According to evGW0@r²SCAN, Na2CuTaS4 [I-42m] has a calculated band gap of 2.24 eV.
According to HSE06+D3(BJ), ScBr2I [C2/m, No. 12] (P = 2 GPa) has a calculated band gap of 2.66 eV.
At the HSE06 level, ordered Sc0.625Ga0.375N [R-3m, No. 166] (at the lattice parameters of Sc5Al3N8) shows a calculated band gap of 1.94 eV.
According to DD-RSH-CAM, Ag2CdGeS4 [I-4, No. 82] (under biaxial strain of +1.5% in the (001) plane) has a calculated band gap of 2.45 eV. Measurements on unstrained Ag2CdGeS4 (Pna21) find an optical gap of 2.32 eV (at an unstated temperature, by diffuse reflectance spectroscopy).
According to HSE06, NbCu [P4/mmm, No. 123] (at the lattice parameters of NbPt) has a calculated band gap of 0.00 eV.
According to LDA, Ga4AlP5 [I-4] has a calculated band gap of 1.51 eV.
According to sX-LDA, ordered Zn0.25Mg0.75S0.75Se0.25 [R3m, No. 160] (under biaxial strain of +1% in the (11-20) plane) has a calculated band gap of 2.72 eV.
At the HSE06 level, ZnPd2Cu [Fm-3m] (on the lattice of MgPd2Cu) shows a calculated band gap of 0.00 eV.
According to HISS, Zr3Pt4As4 [I-42m, No. 121] has a calculated band gap of 1.30 eV.
At the r²SCAN+D3(BJ) level, silicon phosphide (SiP) [C2/m, No. 12] (uniaxial strain ε = +1.5% along [010]) shows a calculated band gap of 1.04 eV. In experiments on unstrained SiP (Cmc21), the band gap is 1.71 eV.
At the r²SCAN0 level, KZnHgAlS4 [C2, No. 5] shows a calculated band gap of 3.41 eV.
At the MS-PBEl level, Ni2AgAu [P2/m, No. 10] shows a calculated band gap of 0.00 eV.
At the WC level, Zr4InGa [I422] shows a calculated band gap of 0.00 eV.
According to LAK, CsK2Br3 [Immm, No. 71] (P = 6 GPa) has a calculated band gap of 5.26 eV.
At the PBEsol+DMFT level, TiSi4C5 [I-4] shows a calculated band gap of 1.82 eV.
At the HSE06 level, ordered Ga1.5Al1.5BP4 [R3m, No. 160] shows a calculated band gap of 1.55 eV.
At the vdW-DF level, NbMoRhAl5 [Pmm2, No. 25] shows a calculated band gap of 0.00 eV.
At the HSE06 level, Ag8SF6 [R-3, No. 148] shows a calculated band gap of 1.20 eV.
According to r²SCAN+D3(BJ)-ATM, ordered CdSe0.5S0.5 [P-4m2, No. 115] (superlattice period 1 + 1) has a calculated band gap of 1.26 eV.
At the HSE06 level, ZrNi5As [P4/mmm, No. 123] shows a calculated band gap of 0.00 eV.
According to evGW@r²SCAN, zinc zirconate (ZnZrO3) [Pnma, No. 62] has a calculated band gap of 5.12 eV.
According to HSE06, Zr3C2 [P-3m1, No. 164] (under biaxial strain of +1.5% in the (11-20) plane) has a calculated band gap of 0.00 eV.
According to r²SCAN+SOC, NiAs-type scandium monotelluride (ε = +3% along [11-20], all other strain components zero) has a calculated band gap of 0.00 eV.
At the HSE06 level, ordered K0.25Rb0.75ClF [Amm2, No. 38] ([001]–[100] shear strain: +5.4%) shows a calculated band gap of 4.71 eV.